hexagonal KSnAs in P6_3mc
functional: PET-OMat-S (machine-learned potential)
volume: 33 Å³/atom
measured: volume = 31.21 Å³/atom (diffraction)

AlSb
functional: r2SCAN
shear modulus (Hill average): 32.33 GPa
Young's modulus (Hill average): 81.27 GPa
elastic constant C11: 85.90 GPa
elastic constant C12: 40.61 GPa
elastic constant C44: 41.05 GPa
measured: shear modulus = 33 GPa (polycrystal, 298 K), Young's modulus = 79.4 GPa (zincblende, isotropic polycrystal average), C11 = 87.7 GPa (single crystal, 300 K), C12 = 44.27 GPa (single crystal, 300 K), C44 = 41.6 GPa (300 K)

trigonal Mg3Sb2 in P-3m1
functional: PBEsol
remark: doubtful: the gap is so narrow that the bands may be crossed or inverted
calculated band gap: 0.1 eV
measured: band gap = 0.82 eV (0 K)

GeYSbTe4, two-dimensional crystal
functional: r2SCAN
calculated band gap: 0.8 eV

tetragonal ordered W0.75Mo0.25O3 in I4mm, ε_biax = -1.2% in the (001) plane
functional: PW91
remark: doubtful: the gap is so narrow that the bands may be inverted
hole mass (harmonic mean over directions): 1.587 m_e

GaS, two-dimensional crystal, isotropic in-plane strain of +2.4%
functional: r²SCAN+SOC
ionization energy: 6.3 eV

beta-SnTe
functional: PBEsol
volume: 31 Å³/atom
measured: volume = 31.55 Å³/atom (diffraction)

La2Au2MgSn in P3m1
functional: PBEsol
density of states within about 0.2 eV of the Fermi level: 0.746 states/eV per atom

TaNb5N6 in P-6
functional: MACE-MPA-0 (machine-learned potential)
elastic constant C44: 101.2 GPa
Poisson's ratio (Hill average): 0.362
longitudinal speed of sound in a polycrystal: 7.255 km/s
transverse speed of sound in a polycrystal: 3.374 km/s
elastic Debye temperature: 501.2 K

cubic RuCoAl2 in Fm-3m
functional: PBEsol
mean Fermi velocity: 4.700 10⁵ m/s

trigonal Mo2S2SeTe in P3m1, ε_biax = +1% in the (0001) plane
functional: PBE0
calculated smallest direct gap: 2.152 eV

cubic Ag2O in Fm-3m
functional: HSE06
calculated band gap: 0.0 eV
measured: Ag2O (Pn-3m): band gap = 1.2 eV (300 K)

monoclinic CuCrP2O7 in C2
functional: r2SCAN
net magnetic moment: 0.3 μB/atom

tetragonal MoAs in I4_1md, at the lattice parameters of NbAs
functional: MACE-MPA-0 (machine-learned potential)
shear modulus (Hill average): 58.37 GPa
Young's modulus (Hill average): 141.0 GPa
elastic constant C11: 161.1 GPa
elastic constant C12: 68.41 GPa
elastic constant C13: 34.52 GPa
elastic constant C33: 135.4 GPa

monoclinic CsSrI3 in Cm
functional: LDA
volume: 48 Å³/atom

rhombohedral BaSrNCl in R3m
functional: SevenNet-l3i5 (machine-learned potential)
remark: without LO-TO splitting
highest zone-center phonon frequency: 347 cm-1

orthorhombic PtSi in Pnma, (001) biaxial strain, ε∥ = +2%, ε⊥ = 0
functional: PBEsol
lowest optical phonon at the zone centre (negative if imaginary): -29.93 cm⁻¹

orthorhombic NiCo2B in Pnma, ε_biax = +2.25% in the (001) plane
functional: optB88-vdW
net magnetic moment: 0.6 μB/atom

HgGeSe2, sheet
functional: HSE06
remark: doubtful: the step to a band edge, which was taken from another method's bands, may not hold here
ionization energy: 5.9 eV

MnPS3, sheet
functional: HSE06
remark: not the ground state
largest spin moment on one atom: 4.493 μB

Fe2CoNi in I-4m2
functional: PET-OMat-S (machine-learned potential)
bulk modulus: 163 GPa

rhombohedral Mg2GeSiO6 in R3, ordered, space group R3, 75% unlike pairs
functional: HSE06@PBE
calculated band gap: 5.2 eV

HfGa4 in Im-3m
functional: PBE
volume: 25 Å³/atom

CsCl-type MgY
functional: r2SCAN
density of states within about 0.2 eV of the Fermi level: 1.108 states/eV per atom
mean Fermi velocity: 3.475 10⁵ m/s